1. Sc₆TeO₁₂ in R-3: DFT-HSE06 lattice constant a 9.245 Å, lattice constant c 8.721 Å, density 4.548 g/cm³, mean distance to the nearest neighbour 1.991 Å, shortest distance between two atoms 1.915 Å [experiment: a = 9.245, c = 8.734 Å (rhombohedral, 298 K, powder XRD)]
2. ilmenite-type ZnSnO₃, Cu at the Sn position (CuSn), 1 of 8 replaced: DFT-r2SCAN lattice constant a 5.260 Å, lattice constant c 14.02 Å, mean distance from the doped site to its 6 nearest neighbours 1.976 Å, change in volume per atom -1.792 %
3. In₅P₄Sb in Cm: DFT-r2SCAN lattice constant a 14.14 Å, lattice constant b 4.268 Å, lattice constant c 10.45 Å
4. Fr2RbScF6 in Fm-3m, Zr substituting for Sc, 1 in 4: DFT-r2SCAN lattice constant a 9.499 Å, mean distance from the doped site to its 6 nearest neighbours 2.096 Å, change in volume per atom 1.784 %
5. Ca₂Co₃O₈ in C2/m: DFT-r2SCAN lattice constant a 10.89 Å, lattice constant b 5.713 Å, lattice constant c 4.884 Å
6. rock-salt PbSe in Fm-3m, N substituting for Se, 1 in 16: DFT-r2SCAN lattice constant a 6.140 Å, mean distance from the doped site to its 6 nearest neighbours 2.822 Å, change in volume per atom -1.810 %
7. Ag3SbF12 in P-1, Cl substituting for F (site 2 of 6), 1 in 24: DFT-r2SCAN lattice constant a 5.430 Å, lattice constant b 5.757 Å, lattice constant c 7.995 Å, mean distance from the doped site to its 2 nearest neighbours 2.317 Å, change in volume per atom 3.552 %
8. chalcopyrite CuAlSe₂, Br at the Se position (BrSe), 1 of 16 replaced: DFT-r2SCAN lattice constant a 5.639 Å, lattice constant c 11.08 Å, mean distance from the doped site to its 4 nearest neighbours 3.155 Å, change in volume per atom 1.836 %